Computed values

At the MACE-MPA-0 (machine-learned potential) level, Cs$_2$LiAlI$_6$ (space group P4/mmm, No. 123) (remark: without LO-TO splitting) shows a highest-frequency Γ mode without LO–TO splitting of 306 cm^-1. According to RPBE, CoFe (space group Fd-3m, No. 227) (remark: doubtful: it includes the strain energy of another functional's geometry) has a relative energy vs. R-3m ordering of 25.95 meV atom⁻¹. According to PBE+D3(BJ), RbSn$_2$PCl$_6$ (space group P4/mmm, No. 123) (+2.4% biaxial strain in the (100) plane, other dimensions held) has a calculated band-gap energy of 0.0 eV. According to HSE06@PBE, Ga$_2$CS (space group P3m1, No. 156) (+2.4% biaxial strain in the (10-10) plane) has a calculated minimum direct energy gap of 1.797 eV. At the PET-OMat-S (machine-learned potential) level, TaAl (space group P4/mmm) (+2% uniaxial strain along [001]) (remark: without LO-TO splitting) shows a highest-frequency Γ mode without LO–TO splitting of 277 cm^-1. In experiments on V2O5 (Pmmn) at ambient pressure, the volume is 12.65 Å³/atom (diffraction). According to SevenNet-0 (machine-learned potential), divanadium pentoxide (V$_2$O$_5$) (space group I4/mmm, No. 139) (at 4 GPa) has an atomic volume of 15 Å3/atom. According to GGA-PBE, TaOS (space group Cmmm, No. 65) (at 8 GPa) has an average DOS within approximately ±0.2 eV of the Fermi level of 0.478 states/eV per atom. According to SevenNet-0 (machine-learned potential), Pb$_2$SnTiO$_6$ (space group Amm2, No. 38) has an isotropic shear modulus μ (Hill approximation) of 26.22 GPa and a Young's modulus E in the Hill approximation of 72.51 GPa. In the lab, MgH2 (P42/mnm) shows a formation enthalpy of -75.3 kJ/mol (298.15 K). At the PET-OMat-S (machine-learned potential) level, cotunnite-type magnesium dihydride shows a ΔH$_f$ of -0.1 eV atom⁻¹. At the PET-OMat-S (machine-learned potential) level, TiTaSiGe (space group Pmmm) (-4.5% biaxial strain in the (001) plane) shows an atomic volume of 15 Å3/atom. At the r²SCAN level, ordered ZnS$_{0.625}$Se$_{0.375}$ (space group P3m1, No. 156) shows an a-axis lattice constant of 3.879 angstrom, a c-axis length of 25.43 angstrom, a density ρ of 4.612 g/cm³, an average nearest-neighbor distance ⟨d$_{NN}$⟩ of 2.357 angstrom, a minimum first-shell distance around Se of 2.413 angstrom and a longest center-to-vertex distance in the Se coordination polyhedron of 2.458 angstrom. At the GGA-PBEsol level, ordered Na$_{0.5}$Li$_{0.5}$S (space group P3m1, No. 156) (+1.5% biaxial strain in the (0001) plane) shows an a-axis lattice constant of 4.288 angstrom, a c-axis length of 9.783 angstrom, a density ρ of 2.005 g/cm³, an average nearest-neighbor distance ⟨d$_{NN}$⟩ of 2.462 angstrom, a minimum first-shell distance around Li of 2.686 angstrom and a longest center-to-vertex distance in the Li coordination polyhedron of 2.781 angstrom. According to MACE-MPA-0 (machine-learned potential), CuIr (space group P-3m1) (remark: without LO-TO splitting) has a highest-frequency Γ mode without LO–TO splitting of 227 cm^-1. According to r²SCAN, ilmenite-type manganese metastannate has a largest local spin magnetic moment μ$_{spin}$ of 4.550 μB. According to GW (G₀W₀@PBE), ordered InSe$_{0.5}$S$_{0.5}$ (space group P3m1, No. 156) has a calculated minimum direct energy gap of 1.155 eV. At the GGA-PBE level, monoclinic Cr3Se4 (space group C2/m) (+2% uniaxial strain along [010]) shows an atomic volume of 20 Å3/atom.